Highest zone-center phonon (calculated without LO-TO splitting), by material and method

perovskite GdScO3
- calculated, MACE-MPA-0 (machine-learned potential): 628.6 cm⁻¹
- calculated, r²SCAN: 663 cm⁻¹
- calculated, HSE: 669.4 cm⁻¹
- calculated, GGA-PBEsol: 654.3 cm⁻¹
- calculated, SevenNet-l3i5 (machine-learned potential): 633.8 cm⁻¹
- calculated, HISS: 688.6 cm⁻¹
- calculated, rigid-ion Morse (force field): 732.3 cm⁻¹
- lab: 669 cm⁻¹ (single crystal, polarized Raman scattering at room temperature)

Rb3Nb(O2)4 (I-42m)
- calculated, r²SCAN: 910 cm⁻¹
- calculated, r2SCANh: 941 cm⁻¹
- calculated, GGA-PBEsol: 911.4 cm⁻¹
- calculated, GGA-PBE: 881.9 cm⁻¹
- lab: 838 cm⁻¹ (powder, Raman)

ice VIII (H2O)
- calculated, PBE+D3(BJ): 3447 cm⁻¹
- lab: 3477 cm⁻¹ (powder, 100 K, Raman scattering)

B-Nb2O5 (C2/c)
- calculated, GGA-PBEsol: 922 cm⁻¹
- calculated, HSE: 966 cm⁻¹
- calculated, r2SCANh: 956 cm⁻¹
- calculated, MACE-MPA-0 (machine-learned potential): 889.1 cm⁻¹
- calculated, r²SCAN: 936 cm⁻¹
- lab: 935 cm⁻¹ (B, 298 K)

Bi2Te2Se (R-3m)
- calculated, HSE06+D3: 163 cm⁻¹
- calculated, PBE+D3(BJ): 149.5 cm⁻¹
- calculated, DFT-LDA: 152.8 cm⁻¹
- calculated, GFN1-xTB (tight binding): 178.5 cm⁻¹
- calculated, SevenNet-0+D3(BJ) (machine-learned potential): 145.8 cm⁻¹
- lab: 155 cm⁻¹ (at 10 K, by Raman scattering, on a single crystal)
- lab: 154.6 cm⁻¹ (ordered tetradymite, quintuple layers Te-Bi-Se-Bi-Te, single crystal, 10 K, Raman scattering)
- lab: 157.7 cm⁻¹ (8 K, Raman scattering)
- lab: 154.7 cm⁻¹ (4 K, Raman scattering)

defect stannite CdIn2Te4
- calculated, r²SCAN: 177.1 cm⁻¹
- calculated, r2SCAN+rVV10: 180 cm⁻¹
- lab: 169 cm⁻¹ (infrared reflectivity)

α-NiMoO4
- calculated, r2SCAN+U: 986 cm⁻¹
- calculated, PBEsol+U: 976 cm⁻¹
- lab: 961.7 cm⁻¹ (single crystal, 295 K, Raman spectroscopy)

cubic K2SnCl6
- calculated, GGA-PBE: 292.4 cm⁻¹
- calculated, PET-MAD-S 1.6 (machine-learned potential): 313.9 cm⁻¹
- lab: 322 cm⁻¹ (powder, Raman spectroscopy)